DFT results

Sb2Te3 (Cm)
functional: r2SCAN+D3(BJ)
atomic volume: 33.1 Å³/atom
experimental value: Sb2Te3 (R-3m): volume = 31.24 Å³/atom (diffraction)

HfSn2PtS8 (hafnium tin platinum sulfide) (C2/m), -1.5% biaxial strain in the (100) plane
functional: r2SCAN
remark: without LO-TO splitting
highest optical phonon frequency at Γ: 344 1/cm

CsVF3 (cesium vanadium fluoride) (Pm-3m)
functional: PBEsol+D3(BJ)-ATM
Debye temperature ΘD from the average sound velocity: 378.4 K

PbO2 (Pnnm), at 1.5 GPa
functional: r2SCAN
lowest Γ-point phonon frequency excluding acoustic modes (imaginary reported as negative): 35.62 1/cm

wurtzite-derived Mg2PN3, -1% biaxial strain in the (100) plane
functional: HSE06
calculated energy gap: 5.17 eV
experimental value: unstrained Mg2PN3 (Cmc21): band gap = 5.3 eV (powder, N K-edge X-ray emission and absorption spectroscopy)

C (Fd-3m), -2.4% biaxial strain in the (110) plane
functional: LDA
atomic volume: 5.3 Å³/atom
experimental value: unstrained C (Fd-3m): volume = 5.67 Å³/atom (diffraction)

MgInGa4S8 (F-43m), -2% uniaxial strain along [111]
functional: r2SCAN
average DOS within approximately ±0.4 eV of the Fermi level: 0.178 states/eV per atom
ΔE vs. the undeformed cell: 2.437 meV/atom
uniaxial stress σ (positive in tension): -1.942 GPa

Al6WO12 (aluminum tungsten oxide) (R-3), at 6 GPa
functional: DSH
calculated direct gap Eg,dir: 5.959 eV

Na2PbSnCl6 (sodium lead tin chloride) (R3)
functional: r2SCAN
CBM effective mass: 1.14 m₀

Mg3ZrTi2N6 (magnesium zirconium titanium nitride) (C2/m)
functional: HSE06
enthalpy of formation: -1.44 eV per atom

TlCaSbBr6 (P312)
functional: r2SCAN+SOC
CBM effective mass: 0.86 m₀

Nb-Tl compound Nb8Tl (Fmmm)
functional: HSE06
enthalpy of formation: 0.08 eV per atom

Co-Ru-Pd-Al compound CoRuPd4Al6 (I4/mmm)
functional: r2SCAN
volumetric mass density: 7.622 g/cc
average nearest-neighbor distance: 2.580 angstrom
lattice parameter a: 4.144 angstrom
lattice parameter c: 18.97 angstrom
average distance d_avg from Co to the 8 nearest atoms: 2.519 angstrom
average distance d_avg from Ru to the 8 nearest atoms: 2.519 angstrom

BaSeBr (Immm), -4.5% uniaxial strain along [010], other dimensions held
functional: HSE06
calculated direct gap Eg,dir: 2.714 eV

Ti3AuN (titanium gold nitride) (Pm-3m), +1% biaxial strain in the (001) plane
functional: PET-OMat-S (machine-learned potential)
lowest Γ-point phonon frequency excluding acoustic modes (imaginary reported as negative): 120.7 1/cm

Ti2ReB2 (P4/mbm)
functional: r2SCAN+SOC
enthalpy of formation: -0.90 eV per atom

Al2Ga2As3Sb (C2), -3% biaxial strain in the (001) plane, other dimensions held
functional: PBEsol
lowest Γ-point phonon frequency excluding acoustic modes (imaginary reported as negative): 61.33 1/cm

Ca3ZnO4 (calcium zinc oxide) (I4/mmm)
functional: r2SCAN
remark: doubtful
direction-averaged hole mass mh (harmonic mean): 1.105 m₀

Nb-W-Mo compound NbW2Mo5 (I4/mmm)
functional: HISS
average DOS within approximately ±0.2 eV of the Fermi level: 0.386 states/eV per atom

PdAgO2 (Pmmm), +2% biaxial strain in the (001) plane, other dimensions held
functional: HSE06
lowest Γ-point phonon frequency excluding acoustic modes (imaginary reported as negative): 122.5 1/cm

La-Pd-Au compound LaPd3Au2 (P6/mmm)
functional: AM05
atomic volume: 18.9 Å³/atom

Ta-Co-Sn compound TaCoSn (F-43m), on the lattice of VCoSn
functional: LDA
remark: without LO-TO splitting
highest optical phonon frequency at Γ: 312 1/cm

Nb-W compound Nb4W5 (P-3m1)
functional: r2SCAN+SOC
remark: doubtful
average DOS within approximately ±0.2 eV of the Fermi level: 0.528 states/eV per atom

3R-InSe
functional: PBEsol on HSE06 bands with spin–orbit coupling
isotropic average of the electron mobility at room temperature: 1029 cm²/(V s)
in-plane (basal) electron mobility at room temperature: 864.2 cm²/(V s)
300 K electron mobility along the crystallographic c-axis: 1359 cm²/(V s)
one-third of the trace of the hole mobility tensor at room temperature: 124.6 cm²/(V s)
in-plane (ab) hole mobility at room temperature: 40.44 cm²/(V s)
μh,c (300 K): 292.9 cm²/(V s)
experimental value: electron mobility = 1390 cm²/(V s) (3.2e+14 carriers per cm³, in the basal plane, 295 K, Hall mobility, Hall effect); InSe (phase not stated): hole mobility = 5 cm²/(V s)

InMnSn (P4/nmm)
functional: AM05
atomic volume: 20.1 Å³/atom

Nb-Rh compound NbRh (P4/mmm), +1.6% biaxial strain in the (100) plane, other dimensions held
functional: BEEF-vdW
average DOS within approximately ±0.2 eV of the Fermi level: 0.908 states/eV per atom
average Fermi velocity: 5.637 10⁵ m/s
ΔE vs. the undeformed cell: 11.36 meV/atom
⟨σ∥⟩ (tension positive): 7.502 GPa

CoLi2Sr2O2S2 (I4/mmm), -0.75% uniaxial strain along [001]
functional: LDA
average DOS within approximately ±0.2 eV of the Fermi level: 0.400 states/eV per atom
DOS spin polarization near EF: -72.10 %
largest atomic spin magnetic moment: 1.587 μB

Hf2TiS6 (hafnium titanium sulfide) (P-3m1), +1% biaxial strain in the (0001) plane
functional: HSE06+D3
lattice strain perpendicular to the (0001) planes: -0.310 %

Ru-Ag compound RuAg4 (R-3m), on the lattice of RuPt4
functional: PBEsol
average DOS within approximately ±0.2 eV of the Fermi level: 0.675 states/eV per atom
DOS spin polarization near EF: 4.10 %

Ca-Rh-Zn compound Ca2RhZn3 (R-3m)
functional: rVV10
atomic volume: 19.3 Å³/atom

Sc-Pd compound Sc5Pd (C2/m)
functional: r2SCAN
enthalpy of formation: -0.29 eV per atom

CdMg3O4 (cadmium magnesium oxide) (R-3m)
functional: HSE06
calculated energy gap: 3.97 eV